DFT results

[r2SCAN meta-GGA] FeRhCoSi [F-43m]: volume = 12 Å³/atom
[HSE06 hybrid DFT] InGa4P3Sb2 [R3m, no. 160]: volume = 25 Å³/atom
[DFT (PBEsol)] YCuIn [P-62m]: density of states within about 0.4 eV of the Fermi level = 0.514 states/eV per atom
[AM05] alpha-germanium(II) telluride [R3m, no. 160], shear strain of +2.25% between the [0001] and [1-100] directions: energy relative to the unstrained cell = 1.515 meV/atom, shear stress = 0.826 GPa
[r2SCAN meta-GGA] Ga3AlNP3 [Pmm2, no. 25]: mean electron effective mass = 0.20 m_e
[r2SCAN meta-GGA] HfZrVN3 [P3m1, no. 156] (remark: not the ground state; doubtful): resistivity times mean free path, ρλ (along c) = 11.39 10⁻¹⁶ Ω m²
[SevenNet-0 (machine-learned potential)] TaCu3Al2 [P4/mmm, no. 123] (remark: doubtful: it relaxed to a cell whose proportions differ from the given one's by over 8%): lowest optical phonon at the zone centre (negative if imaginary) = 58.75 cm⁻¹
[HISS+SOC] MgHg2ZnSe4 [R3m], +0.8% uniaxial strain along [0001]: calculated smallest direct gap = 1.163 eV, energy relative to the unstrained cell = 0.390 meV/atom, uniaxial stress, positive in tension = 0.599 GPa
[LAK] B2 NiMn [Pm-3m, no. 221]: density of states within about 0.2 eV of the Fermi level = 0.417 states/eV per atom, mean Fermi velocity = 4.689 10⁵ m/s, spin polarisation near the Fermi level = -25.44 %, largest spin moment on one atom = 3.929 μB
[SG4] Ba2MgPd [R3m]: density of states within about 0.2 eV of the Fermi level = 0.697 states/eV per atom, mean Fermi velocity = 3.333 10⁵ m/s
[r2SCAN meta-GGA] Nb2Mo2CN3 [P3m1, no. 156]: formation energy = -0.7 eV/atom
[HSE06 hybrid DFT] CsSbS2 [R-3m, no. 166]: calculated band gap = 1.3 eV
[DFT-LDA] NbMoW10 [P-1, no. 2] (remark: doubtful: it includes the strain energy of another functional's geometry): formation energy = 0.0 eV/atom
[DFT (PBEsol)] PdSiTe [F-43m, no. 216]: density = 7.041 g/cm³, mean distance to the nearest neighbour = 2.718 Å, lattice constant a = 6.276 Å, mean distance from the Si site to its 4 nearest neighbours = 2.718 Å
[r2SCAN meta-GGA] BaZrO3 (barium zirconium oxide) [I4/mcm, no. 140]: lattice constant a = 5.945 Å, lattice constant c = 8.412 Å, density = 6.178 g/cm³, mean distance to the nearest neighbour = 2.268 Å, mean distance from Ba to its 12 nearest neighbours = 2.973 Å; vs measured: BaZrO3 (cubic, Pm-3m): density 6.26 g/cm³ (theoretical density)
[r²SCAN+SOC] Ti6HfAl [P-6m2, no. 187], ε_biax = +1% in the (0001) plane: density of states within about 0.2 eV of the Fermi level = 0.828 states/eV per atom, energy relative to the unstrained cell = 2.522 meV/atom, mean in-plane stress, positive in tension = 2.220 GPa
[optB86b-vdW] SrInGe [C2/m, no. 12]: calculated band gap = 0.0 eV
[DFT (PBEsol)] PdNiF6 [R-3, no. 148], shear strain of +2.25% between the [0001] and [11-20] directions (remark: without LO-TO splitting): highest zone-center phonon frequency = 564 cm-1
[GAM] Hg4ZnSe2Te3 [R3m], -2% biaxial strain in the (11-20) plane (remark: without LO-TO splitting): highest zone-center phonon frequency = 164 cm-1
[LAK] Cs2MgZnAg2Se4 [C222, no. 21] (remark: doubtful: it includes the strain energy of another functional's geometry): formation energy = -1.0 eV/atom
[DFT (PBEsol)] Mg2NbIn [P4/mmm]: density of states within about 0.2 eV of the Fermi level = 0.393 states/eV per atom, mean Fermi velocity = 4.388 10⁵ m/s, shear modulus (Hill average) = 57.53 GPa, Young's modulus (Hill average) = 140.7 GPa, elastic constant C11 = 145.8 GPa, elastic constant C12 = 73.84 GPa
[HSE06 hybrid DFT] Zn2Sn3O8 [C2/m]: calculated band gap = 3.3 eV
[PET-OMAD-S (machine-learned potential)] TaSiC2 [P6_3mc, no. 186] (remark: without LO-TO splitting): highest zone-center phonon frequency = 742 cm-1
[SCAN] L12 MnPt3 [Pm-3m, no. 221], ε_biax = +1% in the (111) plane: volume = 15 Å³/atom; vs measured: unstrained MnPt3 (Pm-3m): volume 14.83 Å³/atom (diffraction)